We ran PBE on rutile MgF2 (remark: without LO-TO splitting) and found that its highest phonon wavenumber at q = 0 (without LO–TO splitting) is 493 1/cm. In experiments on it, the highest zone-centre phonon is 511.2 cm⁻¹ (rutile, single crystal, 300 K, Raman spectroscopy). We ran PBEsol on Zr2Ti3N5 [#166] (+3% biaxial strain in the (0001) plane) and found that its volume is 10.7 Å3/atom. When ZrWSe5 [#107] is calculated with PBE (remark: doubtful), the volume is 41.2 Å3/atom. When SiBr3 [#12] is calculated with r²SCAN+D3(BJ), the a-axis lattice constant is 6.611 Å, the lattice constant b is 11.43 Å, the c-axis length is 7.470 Å, the mass per unit volume is 3.315 g/cm3, the ⟨d_NN⟩ is 2.202 Å and the lattice angle β of the conventional cell is 108.0 °. In experiments on it, a = 6.633, b = 11.438, c = 7.507 Å (single crystal, 173 K, single-crystal X-ray diffraction, on the paper's own axes). We ran r²SCAN+D3(BJ) on InGaS2 [#187] and found that its ΔE_f is -0.76 eV/atom. When BaCdPF [P4/nmm] is calculated with B3LYP, the computed smallest valence-to-conduction band gap at the same k-point is 2.309 eV. When HfZrN2 [#123] is calculated with PBE, the volume is 11.8 Å3/atom. We ran PBE on GeSi7C8 [R3m] (+1.6% biaxial strain in the (0001) plane) and found that its volume is 11.0 Å3/atom. When Zn2Ta2O7 [#227] is calculated with PBEsol, the ΔE_f is -2.20 eV/atom. When TaZrC2 [#166] (on the lattice of TaNbC2) is calculated with PBEsol, the Debye temperature from elastic constants is 687.2 K. When α-Mg3Bi2 [P-3m1] is calculated with PBE+D3, the minimum optical phonon frequency ω_min at the Γ point (imaginary modes negative) is 52.70 1/cm. When orthorhombic CaCl2 [#58] is calculated with LDA (remark: without LO-TO splitting), the highest phonon wavenumber at q = 0 (without LO–TO splitting) is 259 1/cm. We ran PET-OMat-S+D3(BJ) (machine-learned potential) on CdZnO2 [P3m1] and found that its minimum optical phonon frequency ω_min at the Γ point (imaginary modes negative) is 66.99 1/cm. When In2GaAlAs4 [#115] (on the lattice of In2GaAlSb4) is calculated with PBEsol, the minimum optical phonon frequency ω_min at the Γ point (imaginary modes negative) is 48.38 1/cm. When LiPbGe [#194] is calculated with LDA, the ΔE_f is -0.09 eV/atom. We ran PBEsol on PdNi3Si4 [#6] (+1% uniaxial strain along [001]) and found that its volume is 12.6 Å3/atom. When ZrSiO4 [#216] is calculated with MACE-MPA-0 (machine-learned potential), the volume is 24.1 Å3/atom. As measured, ZrSiO4 (I41/amd) has a volume of 10.90 Å³/atom (diffraction). We ran PBE on YLaAl2O6 [#164] (on the lattice of YLuAl2O6) and found that its Debye temperature from elastic constants is 534.1 K. When LiAuSn [P63/mmc] is calculated with r²SCAN, the electronic DOS in a window of about ±0.2 eV centered on the Fermi energy is 0.269 states/eV per atom. When Mg3Au [P63/mmc] (-0.8% biaxial strain in the (0001) plane) is calculated with PBEsol, the volume is 19.6 Å3/atom. As measured, unstrained Mg3Au (P63/mmc) has a volume of 19.72 Å³/atom (diffraction). When Al5P3As2 [I-4m2] is calculated with PBE, the aggregate shear-wave velocity V_S is 3.922 km s⁻¹ and the Debye temperature from elastic constants is 463.9 K. We ran PBEsol on Fe6CoPt [#123] (+1% biaxial strain in the (001) plane, other dimensions held) and found that its ⟨d_NN⟩ is 2.478 Å, its minimum distance from Co to its nearest neighbors is 2.456 Å and its longest Co–X distance (X = first-shell neighbor) is 2.456 Å. When Ca3BiVO7 [#107] is calculated with PET-OMat-S (machine-learned potential), the minimum optical phonon frequency ω_min at the Γ point (imaginary modes negative) is -145.2 1/cm. We ran WC on Sr2ZrMnO6 [#123] (remark: not the ground state; doubtful: it includes the strain energy of another functional's geometry) and found that its ΔE_f is -2.99 eV/atom. When Pb3GeS4 [#123] is calculated with SevenNet-0 (machine-learned potential), the bulk modulus B is 47 GPa. When NaCdNi2F7 [#74] is calculated with PBE+U, the volume is 12.7 Å3/atom. When In2SeS [#187] is calculated with LDA, the volume is 26.3 Å3/atom. When Ga2PAs [#6] is calculated with PBE0, the computed smallest valence-to-conduction band gap at the same k-point is 2.631 eV. Experiment gives GaP0.5As0.5 (alloy, F-43m) a smallest direct gap of 2.04 eV (polycrystal, 1e+17 carriers per cm³, 300 K, electroreflectance). When K2CaH2Br2 [#123] is calculated with r²SCAN+D3(BJ), the volume is 28.4 Å3/atom. When rock-salt SnS [Fm-3m] is calculated with PW91, the bulk modulus B is 56 GPa. As measured, SnS (Pnma) has a bulk modulus of 38.68 GPa (polycrystal, 97% dense, ultrasonic speeds). When Al4PAs3 [Amm2] is calculated with MACE-MPA-0 (machine-learned potential), the minimum optical phonon frequency ω_min at the Γ point (imaginary modes negative) is 81.00 1/cm. We ran RPBE on HgCdSeTe [#160] (on the lattice of HgZnSeTe) and found that its bulk modulus B is 53 GPa.